First-principles data

Compound, Space group, Case, experimental value, Functional, Result
NiPtCuAl3, Pmm2, -, -, HSEsol, density of electronic states g(E) within roughly 0.2 eV on either side of the Fermi level 0.278 states/eV per atom
Bi3CoCu, "P63mc, No. 186", -, -, DFT-LDA, density of electronic states g(E) within roughly 0.2 eV on either side of the Fermi level 0.789 states/eV per atom
As2CS3Y6, "C2/m, No. 12", -, -, GGA-PBEsol, density of electronic states g(E) within roughly 0.4 eV on either side of the Fermi level 0.255 states/eV per atom
Al2MnV, "P4/mmm, No. 123", (001) plane strained biaxially by +1.5%, -, HSE, theoretical energy gap 0.00 eV
ordered TiReS3.5Te0.5, "Pm, No. 6", -, -, rVV10, min. optical phonon freq. at Γ (imag. as negative) 21.73 cm^-1
SeTe2Zn3, "C222, No. 21", (001) plane strained biaxially by +1.5%, -, GLLB-SC, theoretical minimum direct band gap 0.443 eV
monoclinic AgCNS, -, "ε_[100] = +3%, uniaxial", -, r²SCAN, electron effective mass 0.82 m_0
AsPd5V, "P4/mmm, No. 123", -, -, PBEsol+DMFT, maximum long-time d-shell magnetic moment in the paramagnetic phase 2.201 Bohr magnetons; maximum equal-time d-shell moment 2.659 Bohr magnetons
La2GeI2, R-3m, at 8 GPa, -, HSE, theoretical minimum direct band gap 0.295 eV
F6OsPb, "R-3m, No. 166", -, -, HSE, min. optical phonon freq. at Γ (imag. as negative) -538.4 cm^-1
Zn3P2O8, P-1, -2.25% uniaxial strain along [010], -, N12, electron effective mass 0.46 m_0
hexagonal LiO, P63/mmc, -, "optical gap 3.0 eV (powder, 295 K, UV/Vis diffuse reflectance)", HSE, theoretical energy gap 4.61 eV